DFT results

copper indium telluride (I-42d) by optB86b-vdW -> volume per atom 30.6 Å3/atom [measured: volume = 29.33 Å³/atom (diffraction)]
romarchite (tin monoxide) by PET-OMat (a learned potential that was trained on PBE), at its own relaxed structure and not DFT's -> volume per atom 18.6 Å3/atom [measured: volume = 18.13 Å³/atom (296 K, diffraction)]
EuBiW2O9 (Pnma) by r2SCAN -> volume per atom 14.1 Å3/atom [measured: volume = 13.99 Å³/atom (293 K, diffraction)]
LaIn3 (Pm-3m) by r2SCAN0 -> volume per atom 26.9 Å3/atom
Pb7Bi4Se13 (C2/m) by B3LYP (remark: it relaxed far from the starting structure) -> volume per atom 32.5 Å3/atom [measured: volume = 28.80 Å³/atom (300 K, diffraction)]
δ-MoN (P63mc) by MS2 -> volume per atom 9.9 Å3/atom [measured: volume = 10.01 Å³/atom (diffraction)]
alpha-beryllium hydride (Ibam) by rVV10 -> volume per atom 7.9 Å3/atom [measured: volume = 8.09 Å³/atom (diffraction)]
Fe2BP3O12 (P6_3/m) by PBE+D3 (remark: D3 may have made this false) -> volume per atom 11.7 Å3/atom [measured: volume = 11.52 Å³/atom (293 K, diffraction)]
D022 VNi3 by PBEsol -> volume per atom 10.8 Å3/atom [measured: volume = 11.14 Å³/atom (diffraction)]
1T-germanium diiodide by rVV10 -> volume per atom 36.7 Å3/atom [measured: GeI2 (P-6m2): volume = 32.94 Å³/atom (diffraction)]
rock-salt vanadium nitride (Fm-3m) by vdW-DF2 -> volume per atom 9.4 Å3/atom [measured: volume = 8.82 Å³/atom (293 K, diffraction)]
SmPd2Al3 (P6/mmm) by AM05 -> volume per atom 17.5 Å3/atom [measured: volume = 17.76 Å³/atom (diffraction)]